Co3 Ni1 Si8 (C2/m) was studied in GGA-PBE, where its density of states within about 0.4 eV of the Fermi level equals 0.281 states/eV per atom.

Within LDA, As1 B2 Sb1 (P-4m2) ((001)-plane biaxial strain: -1%) is found to have a volume of 15.2 Å³/atom.

Within MACE-MPA-0+D3(BJ) (machine-learned potential), cubic SrTiO3 (Pm-3m) (on the lattice of BaTiO3) (remark: without LO-TO splitting) is found to have a top optical phonon of 463 cm-1. Experimentally, unstrained SrTiO3 (cubic perovskite, Pm-3m) has a highest zone-centre phonon of 546 cm⁻¹ (earlier experimental reports).

Within GGA-PBEsol, Pb2 Sc2 Te5 (Cm) is found to have an energy of formation of -0.76 eV/atom.

Within LDA, Al3 Co3 Ta1 Ti1 (Pmm2) (pressure: 3 GPa) is found to have a density of states within about 0.2 eV of the Fermi level of 0.912 states/eV per atom.

Within r²SCAN, La1 Na1 Nb1 O6 Sc1 (C2/m) (+3% strain applied along the [100] axis) (remark: doubtful) is found to have a hole mass (harmonic mean over directions) of 3.425 m_e.

Ga2 Mn1 Zr1 (Cmmm) was studied in GGA-PBEsol, where its density equals 7.515 g/cm³, its mean distance to the nearest neighbour equals 2.674 Å, its lattice constant a equals 5.621 Å, its lattice constant b equals 11.20 Å, its lattice constant c equals 4.010 Å and its mean distance from the Zr site to its 12 nearest neighbours equals 2.854 Å.

Ge1 O6 Si2 (C222) (-0.8% strain applied along the [001] axis) was studied in GGA-PBEsol, where its computed smallest direct gap equals 4.490 eV.